Computed values

Ba2AgP (R-3m, #166) by DFT (r2SCAN) → formation energy -0.78 eV per atom
zinc-blende cadmium telluride (F-43m, #216), ε_[110] = -0.8%, uniaxial by MACE-MPA-0 (machine-learned potential) → volume 36.7 Å³ per atom [observed: unstrained CdTe (F-43m): volume 34.01 Å³/atom (diffraction)]
RbAg3TeSe (P3m1, #156) by DFT (LDA) → mean electron effective mass 0.62 electron masses
InTaO4 (I41/a) by r²SCAN+D3(BJ) → mean electronic relative permittivity 4.719, long-wavelength refractive index (mean over directions) 2.172, birefringence (extraordinary less ordinary index) -0.091
Ag3AlB8 (P6/mmm) by DFT (r2SCAN) → density 6.019 g/cm³, mean distance to the nearest neighbour 2.025 Å, lattice constant a 3.020 Å, lattice constant c 15.27 Å, mean distance from the Ag site to its 12 nearest neighbours 2.681 Å
A15-type V3Ge, +2.4% [110] uniaxial strain, lateral dimensions fixed by SevenNet-0 (machine-learned potential) → energy relative to the unstrained cell 5.630 meV/atom, uniaxial stress, positive in tension 5.451 GPa
Cd2PbZnSe4 (I-42m, #121) by DFT-PBEsol → volume 28.8 Å³ per atom
YInGaAlAs4 (Pm, #6) by DFT (r2SCAN) (remark: doubtful) → static dielectric constant 13.1